Computed values

| Compound | Symmetry | Case | experimental value | Method | Remark | Computed band gap [eV] |
|---|---|---|---|---|---|---|
| Hf2TiVN | P4/mmm | - | - | HSE06 | - | 0.0 |
| Rb2TaNbS6 | Imm2 | - | - | HISS+SOC | doubtful: the cells may differ in a second way, such as a distortion that only some of them made, so their differences needn't come from the stated change | 2.6 |
| TeOF2 | Pca21 | - | - | rVV10 | - | 3.0 |
| WN2 | P-6m2 | -2.4% biaxial strain in the (10-10) plane | - | N12-SX | - | 1.6 |
| brownmillerite Sr2In2O5 | - | +1.2% biaxial strain in the (100) plane | - | LDA | - | 1.0 |
| HfTi3Si2C6 | P3m1 | +1.5% biaxial strain in the (0001) plane | - | r²SCAN-L | - | 1.0 |
| MnTiF6 | Fm-3m | - | - | MGGAC | - | 2.2 |
| La2SSeH2 | P-3m1 | - | - | HSE06 | - | 2.9 |
| In2Al5As6Sb | R3m | -2.25% biaxial strain in the (0001) plane | - | sX-LDA | - | 0.0 |
| laitakarite (Bi4Se3) | - | - | - | HISS | - | 0.0 |
| SrMgZn2HF7 | Amm2 | - | - | GLLB-SC | - | 6.5 |
| monteponite (CdO) | - | - | optical gap = 2.3 eV (undoped) | HSE06 | - | 0.9 |
| Al7In | Fm-3m | - | - | SOGGA | - | 0.0 |
| KCaP | P4/nmm | - | - | PBEsol | - | 1.7 |
| TiTaCu | P4/nmm | on the lattice of TiWCu | - | HSE06 | - | 0.0 |
| Li2PtO3 | C2/m | - | band gap = 2.3 eV (UV-visible reflectance) | TM | doubtful: the cell isn't fully relaxed | 2.1 |
| In5SnSb3Te | P1 | - | - | r2SCAN | - | 0.0 |
| AlB2-type TaB2 | P6/mmm | -1% uniaxial strain along [11-20] | unstrained TaB2 (P6/mmm): band gap = 0 eV (metallic, no gap) | HSE06 | - | 0.0 |
| BiSbTe2Br2 | Pm | on the lattice of BiSbTe2I2 | - | vdW-DF3-opt2 | - | 1.0 |
| FeNi5 | P-62m | - | - | HISS | - | 0.0 |
| SrSnN2O8 | C2/m | - | - | HSE06 | - | 4.7 |
| Pb2ZnSnTe4 | R-3m | - | - | LDA | - | 0.0 |
| PbCd2S3 | Imm2 | +4.5% uniaxial strain along [001] | - | mBJ | - | 2.7 |
| CdIn4P4S | R3m | - | - | WC | - | 0.5 |
| Hf2TaTi3N6 | R32 | - | - | r²SCAN+SOC | - | 0.0 |
| Ti3ReNi2 | P4/mmm | -3% uniaxial strain along [100] | - | HSE06 | - | 0.0 |
| β-BeO | - | +0.5% uniaxial strain along [001] | unstrained BeO (wurtzite, P63mc): band gap = 10.6 eV | r²SCAN0 | - | 10.3 |
| brookite TiO2 | Pbca | +1.6% uniaxial strain along [001] | unstrained TiO2 (brookite, Pbca): band gap = 3.2 eV (direct) | HSE06 | - | 3.9 |
| half-Heusler NbIrGe | F-43m | -3% uniaxial strain along [111] | - | WC | - | 0.5 |
| Ti3NbGa2N2 | P3m1 | - | - | r²SCAN+SOC | - | 0.0 |
| PNO | Cc | -1.5% biaxial strain in the (001) plane | - | HSE12s | - | 7.0 |
| ScZrSnN | P-3m1 | on the lattice of ScTiSnN | - | r²SCAN+SOC | - | 0.0 |